With r²SCANh, we obtain for WSe₂F₂ (Cmcm) a calculated direct band gap of 1.537 eV.
With GGA-PBEsol, we obtain for TiFe₄Ir (F4̄3m) (ε = +2.4% along [001], all other strain components zero) a DOS near EF (about ±0.2 eV) of 1.223 states/eV per atom, a degree of spin polarisation around EF of -19.69 %, a maximum local spin moment of 1.773 Bohr magnetons, a spin-orbit-induced magnetic anisotropy energy (positive for an easy axis) of -0.043 meV/atom, a MAE per unit volume (positive for easy-axis anisotropy) of -0.562 MJ/m³ and a M_orb for the most magnetic atomic species of 0.088 Bohr magnetons.
With r²SCAN, we obtain for CaMn₂P₂ (I4/mmm) (biaxially strained by +1% in the (001) plane) a DOS near EF (about ±0.2 eV) of 0.584 states/eV per atom, a degree of spin polarisation around EF of -49.08 % and a maximum local spin moment of 1.446 Bohr magnetons. Experiment gives CaMn2P2 (P-3m1) an ordered moment of 4.2 μB (for Mn, give or take 0.5, at a low temperature, by neutron diffraction, on a single crystal).
With PET-OMat-S (machine-learned potential), we obtain for CrPd12Zn3 (P4/mmm) an average volume per atom of 15 Å³/atom.
With r²SCAN, we obtain for ordered Mg₀.₂Zn₀.₄Hg₀.₄Te (Cm) an electron effective mass of 0.09 m0.
With AM05, we obtain for V6WFe (Amm2) (-0.5% biaxial strain in the (001) plane) a DOS near EF (about ±0.2 eV) of 1.097 states/eV per atom.
With r²SCAN+D3(BJ), we obtain for Bi₃SbSe₂Te₄ (Pm) (biaxially strained by +1% in the (010) plane) an average volume per atom of 33 Å³/atom.
Calculations on TiV₃C₃ (R3m) (biaxially strained by +3% in the (0001) plane) with GAM yield an average volume per atom of 10 Å³/atom.
With HSE, we obtain for RbCrVCl6 (P-31c) (+1% biaxial strain in the (0001) plane) a calculated electronic band gap of 2.1 eV.
Calculations on Y6Ru4ZnCd (P4/mmm) with PET-MAD-S 1.6 (machine-learned potential) yield an average volume per atom of 21 Å³/atom.
Calculations on Ag2Al3 (P-3m1) with optB86b-vdW yield a DOS near EF (about ±0.2 eV) of 0.327 states/eV per atom.
Calculations on half-Heusler ErPdSb with GGA-PBEsol yield an average volume per atom of 23 Å³/atom.
With r²SCAN-L, we obtain for Cu7Si2 (P-3m1) a DOS near EF (about ±0.2 eV) of 0.243 states/eV per atom.
Calculations on Ti₆RuGa₂ (P6̄2m) with MACE-MPA-0 (machine-learned potential) yield a lowest optical phonon frequency at Γ (imaginary shown as negative) of 60.80 cm⁻¹.
With HSE, we obtain for ordered NaZn₁.₅Cd₂.₅PAs₂ (Fmm2) a calculated direct band gap of 0.565 eV.
With DD-RSH-CAM, we obtain for B₆NP₅ (Pmm2) ((001) biaxial strain, ε∥ = +3%, ε⊥ = 0) a calculated electronic band gap of 1.6 eV.